Simulation summary

Zr4P2Se3S in Pm, -1.5% uniaxial strain along [100] / rVV10 (remark: doubtful) / density of states within about 0.2 eV of the Fermi level: 0.366 states/eV per atom
HfTe in I41md / DFT-PBEsol / lowest optical phonon at the zone centre (negative if imaginary): 94.14 cm⁻¹
rutile-type RuO2, uniaxial strain ε = +1.5% along [100] / AM05 / volume: 10.3 Å³/atom [observed: unstrained RuO2 (P42/mnm): volume = 10.45 Å³/atom (diffraction)]
SnPbGe2Si8 in P1, (010)-plane biaxial strain: +2.4%, cell clamped out of plane / hybrid DFT (HSE06) / theoretical band gap: 0.65 eV
Ta2NbB6 in P6/mmm / WC / volume: 9.1 Å³/atom
Al7P2As5 in R3m / PET-OMAD-S (machine-learned potential) / shear modulus (Hill average): 37.60 GPa / Young's modulus (Hill average): 95.99 GPa / elastic constant C11: 129.8 GPa / elastic constant C12: 46.62 GPa / elastic constant C13: 38.21 GPa / elastic constant C33: 138.3 GPa
ZrSn3S6Se2 in R-3m, on the lattice of TiSn3S6Se2 / evGW0@r2SCAN / theoretical smallest direct gap: 1.363 eV
2H-NbSe2 in P63/mmc, [1-100], [0001] shear strain component = +3% / r2SCAN+D3(BJ) / density of states within about 0.2 eV of the Fermi level: 0.926 states/eV per atom / energy relative to the unstrained cell: 0.454 meV/atom / shear stress: 0.207 GPa
TiO2-II in Pbcn / revM06 / theoretical band gap: 6.31 eV [observed: TiO2 (Pbcn): band gap = 3.18 eV (powder, nanostructure, valence-loss EELS and UV-VIS diffuse reflectance)]
TiCoGe in P63/mmc / hybrid DFT (HSE06) / shear modulus (Hill average): 81.38 GPa / Young's modulus (Hill average): 213.4 GPa / elastic constant C11: 325.8 GPa / elastic constant C12: 138.5 GPa / elastic constant C13: 127.0 GPa / elastic constant C33: 266.8 GPa
Ta3V2CN4 in P-6m2 / DFT-PBEsol / theoretical band gap: 0.00 eV
RbKPdC2 in P3m1 / vdW-DF-C09 / volume: 24.2 Å³/atom
K2BaMoWO8 in R3m / DFT-PBEsol / volume: 17.0 Å³/atom
Ta3P5 in Cmcm, +3% equibiaxial strain in (010) / DFT (r2SCAN) / density of states within about 0.4 eV of the Fermi level: 0.464 states/eV per atom / energy relative to the unstrained cell: 19.63 meV/atom / mean in-plane stress, positive in tension: 5.301 GPa
LaFeO3 in Imma / HISS / largest spin moment on one atom: 4.244 μB [observed: LaFeO3 (Pnma): ordered moment = 4.4 μB (for Fe, at 110 K, by neutron diffraction, on a polycrystal)]
Ge3Si2 in R-3m, +4.5% biaxial strain in the (0001) plane / DFT (LDA) / volume: 22.4 Å³/atom